Computed values

BaSiBi (P1̄) by DFT (r2SCAN) → ρ 5.79 g cm⁻³, energy relative to competing phases 190 meV/atom, cohesive energy 3.53 eV/atom, density of states at the Fermi energy 0.25 per eV per atom
Na₂Cu₂F₇ (Imma) by r2SCAN+U → E_f -2.23 eV/atom
Mg₂C₃ (Pnnm) by diffusion Monte Carlo on cohesion (with LDA's fixed nodes, against r2SCAN) → DMC correction to the cohesive energy -0.14 eV/atom
Y4InN5 (I4/m) by DFT (r2SCAN) → volume per atom 14.3 Å³ per atom
Ag₃ZnO₂ (P2₁/m) by DFT (r2SCAN) → magnetic moment 0.00 Bohr magnetons per atom
BiPa₂S₆ (C2/m) by r2SCAN+rVV10 → ρ 6.78 g cm⁻³, energy relative to competing phases 77 meV/atom, cohesive energy 5.22 eV/atom, density of states at the Fermi energy 0.31 per eV per atom
MnSn(PO₄)₂ (P2₁/m) by r2SCAN+U → E_f -2.32 eV/atom
LaMnCo₈Si₄ (I4/mcm) by DFT (r2SCAN) → volume per atom 12.7 Å³ per atom
CoGa₂VTe₆ (P3̄m1) by HSE06+D3 → E_f -0.38 eV/atom
Mn₇C (C2/m) by DFT (r2SCAN) → largest local moment 4.04 μ_B, μ_0M_s 0.34 T, absolute DOS spin polarization at EF 6 %, energy gain of the FM state over the most stable alternative spin configuration -218 meV per magnetic atom
Ca₂PN₃(101) (Cmce) by DFT (r2SCAN) → specific surface energy 1.07 J m⁻²
ZrTiVO₆ (Pca2₁) by DFT (r2SCAN) → volume per atom 10.3 Å³ per atom
Cu₄VO₄ (Cmcm) by r2SCAN+U → largest local moment 0.88 μ_B, μ_0M_s 0.00 T, energy gain of the FM state over the most stable alternative spin configuration -31 meV per magnetic atom
LiFe(SO4)F (C2/c) by r2SCAN+U → rigidity modulus 35 GPa, modulus of elasticity 92 GPa
CrWO₃ (R3̄) by r2SCAN+U → largest local moment 2.41 μ_B, μ_0M_s 0.00 T, energy gain of the FM state over the most stable alternative spin configuration -264 meV per magnetic atom
ordered MgSe₀.₆S₀.₄ (C2/m) by r2SCAN+rVV10 → calculated minimum direct band gap 2.97 eV
Ga5BiP4 (Pca21) by r2SCAN+rVV10 → volume per atom 21.6 Å³ per atom
LaCo₂F₇ (P2₁/c) by r2SCAN+U → largest local moment 2.63 μ_B, μ_0M_s 0.00 T, energy gain of the FM state over the most stable alternative spin configuration -4 meV per magnetic atom
Nb₂VS₄ (P3̄1m) by r2SCAN+rVV10 → E_f -1.38 eV/atom
Ba₂SrWO₆ (R3̄) by hybrid DFT (HSE06) → calculated minimum direct band gap 4.50 eV, calculated band gap with SOC 4.48 eV, ρ 6.76 g cm⁻³, energy relative to competing phases -36 meV/atom
Au₂ZrTiO₅ (P1) by r2SCAN+U → ρ 8.17 g cm⁻³, energy relative to competing phases 71 meV/atom, density of states at the Fermi energy 0.09 per eV per atom
SiO₂ (Fd3̄m) by hybrid DFT (HSE06) → calculated minimum direct band gap 7.17 eV, ρ 1.97 g cm⁻³, energy relative to competing phases 12 meV/atom [measured: density 2.19 g/cm³ (β-cristobalite); SiO2 (P42/mnm): optical gap 8.75 eV (single crystal, 290 K, optical absorption threshold)]
CrTi₂O₆ (I4₁md) by r2SCAN+U → energy gain of the most stable altermagnetic configuration over the lowest non-altermagnetic one -46.5 meV per magnetic atom
Cu₂CoScO₅ (P2₁) by r2SCAN+U → magnetic moment 0.00 Bohr magnetons per atom